Computed values

At the r²SCAN+rVV10 level, monoclinic Cl$_6$HOs in C2/m, No. 12 shows an a of 6.174 Å, a b lattice parameter of 10.47 Å and a lattice constant c of 6.025 Å.
According to HSE06, the neutral As vacancy (site 2 of 3) in tetragonal As$_7$In$_8$Sb in I$\bar{4}$2m, No. 121 (supercell size: 32 atoms, reference: pure elements) (remark: doubtful: it includes the strain energy of another functional's geometry) has a formation energy of 3.05 eV.
According to HSEsol, a neutral Sb-on-As antisite (site 3 of 4) in Ga4BAs4Sb in R3m (40-atom cell) has a calculated energy gap between occupied and unoccupied states of 0.000 eV.
According to r²SCAN+rVV10, a neutral Ru vacancy in RuNiCu2Al4 in Amm2 (32-atom cell, from the pure elements) has a formation energy of 1.69 eV.
According to HSE06, a neutral Sn vacancy (next to 6 Te) in Sn2AsTe in P-3m1 (36-atom cell, from the pure elements) (remark: doubtful: it includes the strain energy of another functional's geometry) has a formation energy of 0.39 eV.
According to r2SCAN, triclinic LuS$_4$Sc$_5$Se$_4$ in P$\bar{1}$, No. 2 has a V/N of 21.8 Å³/atom.
According to PET-OMat-S (machine-learned potential), rock salt BiU has a Hill-averaged shear modulus G$_H$ of 19.46 GPa, an aggregate Young's modulus Y (VRH) of 51.99 GPa, an elastic stiffness constant C$_{11}$ of 152.6 GPa, an elastic stiffness constant C$_{12}$ of 2.89 GPa, an elastic stiffness constant C$_{44}$ of 4.06 GPa and a Poisson's ratio ν$_H$ in the Hill approximation of 0.336.
According to rVV10, monoclinic Br$_4$Mo in C2/m, No. 12 has a bulk modulus B$_0$ of 23 GPa.
According to PBEsol, the (101) rutile O$_2$V surface in P4$_2$/mnm, No. 136 (7.2 Å thick) has a net magnetization of 0.33 Bohr magnetons per atom.
According to PBEsol, the (11$\bar{2}$0) hexagonal B$_4$RuW surface in P$\bar{6}$m2, No. 187 (4.4 Å thick) has a surface energy σ of 3.51 J m-2.
At the r2SCAN level, orthorhombic Mn$_2$ReTa$_4$W in Pmm2, No. 25 shows a formation energy per atom of -0.18 eV/atom.
According to PBEsol, tetragonal Cu$_{12}$Nb$_2$Ti in I4/m, No. 87 has a V/N of 12.5 Å³/atom.
At the r2SCAN level, Cd replacing In (14-fold site) in tetragonal AgIn$_4$Y$_5$ in P4/mmm, No. 123 (substituted fraction x = 1/16) shows a ΔE$_{sub}$ of 0.43 eV.
At the r²SCAN+D3(BJ) level, Sb replacing Se (site 1 of 2) in monoclinic Hf$_5$S$_6$Se$_4$ in C2/m, No. 12 (substituted fraction x = 1/12) shows a calculated maximum gap around the Fermi energy of 0.428 eV and a calculated energy gap between occupied and unoccupied states of 0.000 eV. In experiments on undoped HfS1.2Se0.8 (alloy, CdI2-type layered hexagonal, P-3m1), the band gap is 1.66 eV (300 K, optical absorption).
According to PBEsol, the (010) orthorhombic AgAl$_3$Ti$_2$ surface in Cmmm, No. 65 (12.4 Å thick) has a workfunction of 4.19 eV.
At the PBEsol level, orthorhombic S$_3$SeSnW in Imm2, No. 44 shows a mean density of states in a window of roughly ±0.4 eV centred on E$_F$ of 0.394 states/eV per atom, a Hill-averaged shear modulus G$_H$ of 23.66 GPa, an aggregate Young's modulus Y (VRH) of 57.68 GPa, a Poisson's ratio ν$_H$ in the Hill approximation of 0.219, a polycrystalline P-wave velocity of 3.366 km s⁻¹ and a polycrystalline transverse sound velocity of 2.019 km s⁻¹.
At the LDA level, hexagonal CoNi$_2$Ru in P$\bar{6}$m2, No. 187 (remark: doubtful: it includes the strain energy of another functional's geometry) shows a formation energy per atom of 0.14 eV/atom.
At the PBEsol level, the (0001) trigonal Au$_2$Pt$_7$ surface in P$\bar{3}$1m, No. 162 (20.6 Å thick) shows a surface energy σ of 1.75 J m-2.
At the PBEsol+DMFT level, Cr replacing Mg in NiAs-type MgTe (substituted fraction x = 1/24) shows a maximum long-time d-shell magnetic moment in the paramagnetic phase of 4.122 μB and a maximum instantaneous local moment of a d shell of 4.208 μB.
According to r2SCAN, the (010) orthorhombic InO$_4$W surface in Cmmm, No. 65 (7.0 Å thick) has a workfunction of 4.54 eV.
According to PBEsol, the (110) CrGdO$_4$ zircon surface (7.6 Å thick) (remark: doubtful: the average over energy may be far from the value at the Fermi level itself, and can even change the other way) has a mean density of states in a window of roughly ±0.2 eV centred on E$_F$ of 0.558 states/eV per atom.
According to r2SCAN, the (100) surface of CeS2 in P4/nmm (16.0 Å film) has an E$_{vac}$ − E$_{CBM}$ of 6.29 eV.
At the PBEsol+DMFT level, Mo replacing Si in wurtzite-derived N$_2$SiZn (substituted fraction x = 1/8) shows a maximum long-time d-shell magnetic moment in the paramagnetic phase of 1.719 μB and a maximum instantaneous local moment of a d shell of 2.173 μB.
At the r²SCAN+rVV10 level, triclinic Ge$_4$S$_7$SeSn$_4$ in P1, No. 1 (remark: doubtful) shows a reciprocal of the direction-averaged inverse hole effective mass of 0.737 m_0.
At the PBEsol level, tetragonal CoO$_6$Sr$_2$Tc in I4/m, No. 87 (remark: not the ground state) shows a V/N of 11.7 Å³/atom.
At the HSE06 level, a neutral Sn antisite on the Bi site in trigonal BiInSn in P3m1, No. 156 (periodic cell with 27 atoms) shows a mean density of states in a window of roughly ±0.4 eV centred on E$_F$ of 0.478 states/eV per atom.
At the vdW-DF-C09 level, monoclinic Ba$_3$CaO$_6$Sr$_2$ in C2, No. 5 (remark: doubtful: it includes the strain energy of another functional's geometry) shows an excess enthalpy over a mechanical mixture of C2/m Sr$_5$CaO$_6$ and C2/m Ba$_5$CaO$_6$ of 19.46 meV/atom.
According to r2SCAN, Zr replacing In in tetragonal BiIn in P4/nmm, No. 129 (substituted fraction x = 1/16) has a mean density of states in a window of roughly ±0.4 eV centred on E$_F$ of 0.412 states/eV per atom.
According to PBEsol+SOC, rock-salt GaTe in Fm-3m has a mean density of states in a window of roughly ±0.4 eV centred on E$_F$ of 0.399 states/eV per atom.
At the LDA level, monoclinic AsSbSe$_4$ in Cm, No. 8 shows an electron band mass of 0.27 m_0.
According to r2SCAN, chalcopyrite As$_2$SnZn has a Hill-averaged shear modulus G$_H$ of 36.33 GPa, an aggregate Young's modulus Y (VRH) of 91.39 GPa, an elastic stiffness constant C$_{11}$ of 94.52 GPa, an elastic stiffness constant C$_{12}$ of 47.07 GPa, an elastic stiffness constant C$_{13}$ of 46.54 GPa and an elastic stiffness constant C$_{33}$ of 96.73 GPa. Measurements on it find a Young's modulus of 98 GPa.
At the r²SCAN+D3(BJ) level, the (100) surface of Li4CuNCl2 in Immm (3.6 Å film) shows an E$_{vac}$ − E$_{CBM}$ of 2.63 eV.